Simulation summary

uranium(V,VI) oxide (P-31m, trigonal), [1-100]–[11-20] shear strain: +1.8%
functional: CHGNet 0.3.0 (machine-learned potential)
ΔE vs. the undeformed cell: 0.792 meV/atom
shear stress σs: 1.016 GPa

CrCo2 (Cmcm, orthorhombic), -1% equibiaxial strain in (001)
functional: r2SCAN meta-GGA
cell parameter a: 2.433 Å
lattice constant b: 12.65 Å
unit-cell edge length c: 3.954 Å
mass density: 9.266 g/cm^3
average nearest-neighbour interatomic distance: 2.424 Å
min. Cr–1NN distance: 2.425 Å

Pb4ZnS2Se3 (R-3m, rhombohedral)
functional: MS-PBEl
theoretical lowest direct band-gap energy E_dir: 0.442 eV

GeBiSbTe4 (Cm)
functional: rev-vdW-DF2
remark: doubtful: the gap is so narrow that the bands may be inverted
conduction-band effective mass: 0.18 m_0

Co2BiSbO8 (Immm, orthorhombic)
functional: mBEEF
electronic density of states near the Fermi level (within about 0.4 eV): 0.231 states/eV per atom

cubic niobium(IV) carbide, [110]–[001] shear strain: +2.25%
functional: MS2
remark: doubtful: the differences between the cells may be largely numerical noise or rounding
electronic density of states near the Fermi level (within about 0.2 eV): 0.351 states/eV per atom
average electron speed at the Fermi level: 8.315 10⁵ m/s

TiV2CrN4 (Cmmm, orthorhombic)
functional: r2SCAN meta-GGA
theoretical electronic band gap: 0.00 eV

Ir4CuNi3 (Amm2)
functional: MACE-MPA-0 (machine-learned potential)
average volume per atom: 13.0 Å³ per atom

Cr2Os (Fd-3m, cubic)
functional: OFR2
formation energy: 0.02 eV per atom

YSc2InAs (P4/mmm, tetragonal)
functional: mBEEF
electronic density of states near the Fermi level (within about 0.2 eV): 0.501 states/eV per atom

Sr2NiO3Cl (P4/nmm, tetragonal)
functional: r2SCAN meta-GGA
formation energy: -2.35 eV per atom

Sc6PtTe2 (P-62m, hexagonal)
functional: r2SCAN meta-GGA
cell parameter a: 7.792 Å
unit-cell edge length c: 3.804 Å
mass density: 5.978 g/cm^3
average nearest-neighbour interatomic distance: 2.883 Å

MgCd3Se3Te (Pmm2), +0.5% biaxial strain in the (001) plane
functional: PET-OMAD-S (machine-learned potential)
average volume per atom: 23.3 Å³ per atom

Sb7O5F11 (C2, monoclinic)
functional: HSE06 hybrid DFT
theoretical electronic band gap: 4.76 eV

rorisite (CaFCl) (P4/nmm, tetragonal), +1.2% equibiaxial strain in (001)
functional: HSE06 hybrid DFT
average volume per atom: 17.5 Å³ per atom
experimental value: unstrained CaFCl (P4/nmm): volume = 17.23 Å³/atom (diffraction)

MgSbAlTe4 (I-4)
functional: rVV10
average volume per atom: 35.7 Å³ per atom